crystal & symmetry & case & functional & remark & result & observed \\
\hline
AuPt & P-6m2 & under biaxial strain of +1.5% in the (0001) plane & PET-OMAD-S (machine-learned potential) & - & energy relative to the unstrained cell 6.750 meV/atom; mean in-plane stress, positive in tension 4.395 GPa & - \\
SiO2 & Cc & - & DFT-PBEsol & doubtful & hole mass (harmonic mean over directions) 2.503 m_e & - \\
ordered Sc0.5Al0.5N & R-3m & same cell size and shape as InAlN2 & PET-OMAD-S (machine-learned potential) & - & bulk modulus 166 GPa & - \\
RbLiTa2O6 & R32 & - & vdW-DF-cx & - & calculated band gap 2.36 eV & - \\
ZrTiSrBaO6 & Pmmm & same cell size and shape as BaSrHfZrO6 & DFT-r2SCAN & - & calculated smallest direct gap 2.646 eV & - \\
Pb6S5Se & C2/m & - & revTPSS & doubtful: it includes the strain energy of another functional's geometry & formation energy -0.56 eV per atom & - \\
Sn3HfSe8 & P-4m2 & - & DFT-PBE & - & density of states within about 0.4 eV of the Fermi level 0.251 states/eV per atom & - \\
Sn2S3Se & P3m1 & at 1 GPa & HSE06@PBE & - & calculated band gap 1.22 eV & - \\
Ge2NCl & Pmn2_1 & - & DFT-PBE & - & hole mass (harmonic mean over directions) 0.744 m_e & - \\
PbO & - & freestanding sheet & DFT (LDA) & - & electron affinity 2.33 eV & - \\
TaMo3 & Pm-3n & - & DFT-PBE & - & density of states within about 0.2 eV of the Fermi level 0.865 states/eV per atom & - \\
SnCa & Cmcm & - & DFT-PBE & - & density of states within about 0.2 eV of the Fermi level 0.501 states/eV per atom & - \\
Li4NH & I4_1/a & - & DFT-r2SCAN & without LO-TO splitting & highest zone-center phonon frequency 904 cm⁻¹ & highest zone-centre phonon 775 cm⁻¹ (powder, Raman spectroscopy) \\
GaSc5YN7 & Cm & under biaxial strain of +0.8% in the (001) plane & DFT-PBEsol & - & calculated smallest direct gap 0.946 eV & - \\
ZrTi7N8 & P2/m & - & MACE-MPA-0 (machine-learned potential) & - & formation energy -1.75 eV per atom & - \\
cubic perovskite SnPbO3 & - & - & HSE06@PBE & - & calculated band gap 2.67 eV & SnPbO3 (Fd-3m): band gap 2.8 eV (powder, UV-vis diffuse reflectance) \\
MoSnSe4 & P3m1 & - & vdW-DF & - & volume 27.0 Å³ per atom & - \\
Au3CuSn4 & P2/m & - & PET-OMat-S (machine-learned potential) & - & shear modulus (Hill average) 22.93 GPa; Young's modulus (Hill average) 62.12 GPa & - \\
NbSi3C2Ge2 & Amm2 & external pressure of 5 GPa & rev-vdW-DF2 & - & density of states within about 0.2 eV of the Fermi level 0.314 states/eV per atom & - \\
MnS & R-3m & under biaxial strain of -0.75% in the (0001) plane & DFT-PBE & - & highest zone-centre vibration of the computed cell 285.7 cm⁻¹; largest spin moment on one atom 4.133 μB; energy relative to the unstrained cell 0.935 meV/atom; mean in-plane stress, positive in tension -1.059 GPa & unstrained MnS (α, Fm-3m): ordered moment 5 μB (for Mn, 4.2 K) \\
GeSiN2O & Cc & +2% uniaxial strain along [010] & DFT-PBEsol & - & energy relative to the unstrained cell 2.489 meV/atom; uniaxial stress, positive in tension 3.389 GPa & - \\
ordered Ge0.2Si0.8 & R3m & -1.5% uniaxial strain parallel to [11-20] & GFN1-xTB (tight binding) & - & volume 22.2 Å³ per atom & - \\
Ru2TaTi & Fm-3m & same cell size and shape as TiTaMo2 & DFT-PBE & - & mean distance to the nearest neighbour 2.772 Å; mean distance from the Ru site to its 8 nearest neighbours 2.772 Å & - \\
PtNi3Si4 & R3 & - & DFT-PBE & - & formation energy -0.37 eV per atom & - \\
CdHgSeTe & P3m1 & - & DFT-r2SCAN & - & volume 32.2 Å³ per atom & - \\
ZrCo6Si6 & P6/mmm & - & DFT-r2SCAN & - & volume 11.8 Å³ per atom & - \\
Ba2ScTaO6 & P4/mmm & - & SevenNet-0 (machine-learned potential) & - & shear modulus (Hill average) 87.02 GPa; Young's modulus (Hill average) 216.2 GPa; elastic constant C11 284.5 GPa; elastic constant C12 86.48 GPa; elastic constant C13 77.42 GPa; elastic constant C33 216.6 GPa & - \\
Pd9PtFe2 & P4/mmm & - & DFT-r2SCAN & - & density of states within about 0.4 eV of the Fermi level 0.845 states/eV per atom; spin polarisation near the Fermi level -40.15 %; largest spin moment on one atom 3.532 μB & - \\
Al2NP & R3m & - & DFT-PBEsol & - & lattice constant a 3.447 Å; lattice constant c 17.43 Å; density 2.747 g/cm³; mean distance to the nearest neighbour 2.027 Å & - \\
NaLaRu2O6 & P4/mmm & - & SevenNet-l3i5 (machine-learned potential) & - & shear modulus (Hill average) 45.36 GPa; Young's modulus (Hill average) 124.9 GPa; elastic constant C11 270.4 GPa; elastic constant C12 93.72 GPa; elastic constant C13 135.7 GPa; elastic constant C33 248.0 GPa & - \\
rock salt PbTe & Fm-3m & +1.5% uniaxial strain parallel to [001] & HSE03 & - & calculated band gap 1.10 eV & unstrained PbTe (rock salt, Fm-3m): band gap 0.31 eV (300 K) \\
Al2GaPAs2 & I-4m2 & under biaxial strain of +3% in the (001) plane, other dimensions fixed & DFT-r2SCAN & - & lowest optical phonon at the zone centre (negative if imaginary) 96.89 cm⁻¹ & - \\